| Compound | Space group | Functional | Mean atomic volume [Å³ per atom] | experimental value |
|---|---|---|---|---|
| InLiRbF$_5$ | C2/c | r2SCAN | 16 | - |
| K$_2$Rb$_2$Sb$_2$O$_5$ | Cm | r2SCAN | 23 | - |
| Y5RuGe2 | Pnma | r2SCAN | 25 | - |
| SnGa$_2$In$_9$ | P4/mmm | r2SCAN | 25 | - |
| Y2Mn4Al3C3 | C2/c | r2SCAN | 14 | - |
| Cu$_{20}$Cs$_3$Te$_{13}$ | Fm$\bar{3}$ | r2SCAN | 23 | volume 22.31 Å³/atom (293 K, diffraction) |
| C$_7$H$_{14}$O$_6$P$_2$ | C2/c | r2SCAN+rVV10 | 9 | - |
| Cs3TaCl7 | P4/mbm, No. 127 | r2SCAN+rVV10 | 33 | - |
| Zn$_5$Rh$_2$Sr | Immm | r2SCAN | 19 | - |
| MnPd4Pt2 | P1 | r2SCAN | 15 | - |
| Al$_4$SrTe$_7$ | Pmn2$_1$ | r2SCAN+rVV10 | 34 | - |
| Cs2CdZn2O4 | C2/m | r2SCAN | 17 | - |
| CuTaGe | Pnma | r2SCAN | 15 | - |
| PbTlIrH$_6$ | P3m1 | r2SCAN | 13 | - |
| SnZr$_6$Te | Pm$\bar{3}$ | r2SCAN | 22 | - |
| Y2CoPtSi4 | Amm2 | r2SCAN | 17 | - |